Within GGA-PBE, NaYS₂ in R3̄m is found to have a computed electronic band gap of 2.32 eV. Experiment gives NaYS2 (R-3m) an optical gap of 4.01 eV (at room temperature, from photoluminescence excitation spectra, on an Eu-doped single crystal).

Cs2TlGaCl6 in Fm-3m was studied in r2SCAN+rVV10, where its computed electronic band gap equals 2.72 eV.

SiBr₂F₂ in Fmm2 was studied in HSE06 hybrid DFT, where its computed electronic band gap equals 6.43 eV.

Within r2SCAN meta-GGA, Nb2F9 in C2 is found to have a computed electronic band gap of 0.99 eV.

Within r2SCAN+D4, Hg4SF2 in Pnn2 is found to have a computed electronic band gap of 1.44 eV.

ZnGe₂P₂ in I4₁/amd was studied in HSE06 hybrid DFT, where its computed electronic band gap equals 0.17 eV.

Rb₂CaH₄ in I4/mmm was studied in r2SCAN+rVV10, where its computed electronic band gap equals 3.72 eV.

Li₂V(PO₄)F₂ in P1̄ was studied in r2SCAN+U, where its computed electronic band gap equals 1.43 eV.